AuAgLi<sub>2</sub> (space group Fm-3m) was studied in PET-OMAD-S (machine-learned potential), where its volume per atom equals 14.6 Å³ per atom.

HfMoN (space group P3m1) was studied in r2SCAN, where its volume per atom equals 13.7 Å³ per atom.

NiAl2 (space group Cmcm) was studied in PET-OMAD-S (machine-learned potential), where its volume per atom equals 13.1 Å³ per atom.

CaF2-type CoSi<sub>2</sub> was studied in PBEsol, where its volume per atom equals 12.5 Å³ per atom. Experimentally, it has a volume of 12.87 Å³/atom (diffraction).

VP (space group P6<sub>3</sub>/mmc) was studied in r2SCAN, where its volume per atom equals 13.7 Å³ per atom.

Within LDA, BeZnS<sub>2</sub> (space group P-4m2) (-2.4% [100] uniaxial strain) is found to have a volume per atom of 15.9 Å³ per atom.

Within PBEsol, CaRh<sub>2</sub>P<sub>2</sub> (space group I4/mmm) is found to have a volume per atom of 15.3 Å³ per atom.

rock-salt BaO (space group Fm-3m) (at 6 GPa) was studied in PBEsol, where its volume per atom equals 19.4 Å³ per atom.

Be4SeS3 (space group P-43m) was studied in PBEsol, where its volume per atom equals 14.8 Å³ per atom.

zinc-blende BN (at 2 GPa) was studied in PET-OMAD-S (machine-learned potential), where its volume per atom equals 5.8 Å³ per atom. Experimentally, BN (F-43m) at ambient pressure has a volume of 5.91 Å³/atom (diffraction).

Within r2SCAN, Li<sub>3</sub>Zn<sub>2</sub> (space group R-3m) is found to have a volume per atom of 14.9 Å³ per atom.

Within r2SCAN, Li<sub>2</sub>PtAl (space group F-43m) is found to have a volume per atom of 13.7 Å³ per atom. In experiments on it, the volume is 13.47 Å³/atom (diffraction).

Within MACE-MPA-0 (machine-learned potential), half-Heusler LiAlSi (+2% biaxial strain parallel to (110)) is found to have a volume per atom of 17.7 Å³ per atom. Experiment gives unstrained LiAlSi (F-43m) a volume of 17.38 Å³/atom (diffraction).

ordered Ga<sub>0.5</sub>Al<sub>0.5</sub>N (space group P-4m2) was studied in PBEsol, where its volume per atom equals 10.9 Å³ per atom.

Cs2AgSbCl6 double perovskite (space group Fm-3m) was studied in PBEsol, where its volume per atom equals 29.5 Å³ per atom. When it is measured, the volume is 30.32 Å³/atom (213 K, diffraction).

CaPd<sub>2</sub>Si<sub>2</sub> (space group I4/mmm) was studied in AM05, where its volume per atom equals 17.0 Å³ per atom.

Within r2SCAN, Li<sub>2</sub>PtGa (space group F-43m) is found to have a volume per atom of 13.7 Å³ per atom. When it is measured, the volume is 13.97 Å³/atom (diffraction).

Within PBEsol, ordered ZnS<sub>0.5</sub>Te<sub>0.5</sub> (space group R3m) (+2.25% biaxial strain parallel to (0001)) is found to have a volume per atom of 24.2 Å³ per atom.

Within rigid-ion Morse (force field), rock-salt CaO (space group Fm-3m) is found to have a volume per atom of 13.6 Å³ per atom. In experiments on CaO (Fm-3m), the volume is 13.92 Å³/atom (300 K, diffraction).

MgHg2Te3 (space group I-4m2) was studied in PBEsol, where its volume per atom equals 34.2 Å³ per atom.

Within PET-MAD-S 1.6 (machine-learned potential), SnP<sub>3</sub> (space group R-3m) is found to have a volume per atom of 20.9 Å³ per atom. Experiment gives it a volume of 20.65 Å³/atom (diffraction).

GaAl2P2As (space group P3m1) was studied in PBEsol, where its volume per atom equals 21.2 Å³ per atom.

Within PBEsol, L12 LuAl<sub>3</sub> is found to have a volume per atom of 17.8 Å³ per atom.

Within rev-vdW-DF2, B<sub>2</sub>AsSb (space group P-4m2) (+1% biaxial strain parallel to (100)) is found to have a volume per atom of 16.3 Å³ per atom.

wurtzite SiC was studied in Vashishta (force field), where its volume per atom equals 10.2 Å³ per atom. In experiments on it, the volume is 10.34 Å³/atom (diffraction).

α-Sn (space group Fd-3m) (+2% uniaxial strain along [111]) was studied in GFN1-xTB (tight binding), where its volume per atom equals 34.7 Å³ per atom. Measurements on unstrained Sn (Fd-3m) find a volume of 34.19 Å³/atom (diffraction).

ordered GeS<sub>0.5</sub>Te<sub>0.5</sub> (space group R3m) was studied in rev-vdW-DF2, where its volume per atom equals 23.8 Å³ per atom.

Within PET-OMAD-S (machine-learned potential), 4H-Ge (space group P63/mmc) (started as P63/mmc) is found to have a volume per atom of 22.8 Å³ per atom. As measured, Ge (Fd-3m) has a volume of 22.63 Å³/atom (298 K, diffraction).

Within PBE, sphalerite ZnSe is found to have a volume per atom of 23.5 Å³ per atom. When it is measured, the volume is 22.55 Å³/atom (diffraction).

NaNCO (space group R3m) (+1% biaxial strain parallel to (0001)) was studied in SevenNet-0 (machine-learned potential), where its volume per atom equals 15.0 Å³ per atom. Experiment gives unstrained NaNCO (R3m) a volume of 13.93 Å³/atom (diffraction).

half-Heusler HfPtGe (space group F-43m) (-1% biaxial strain in the (110) plane) was studied in PBEsol, where its volume per atom equals 18.8 Å³ per atom.

cubic SrF2 (space group Fm-3m) (-0.8% biaxial strain in the (001) plane) was studied in LDA, where its volume per atom equals 15.2 Å³ per atom. When unstrained SrF2 (Fm-3m) is measured, the volume is 15.54 Å³/atom (diffraction).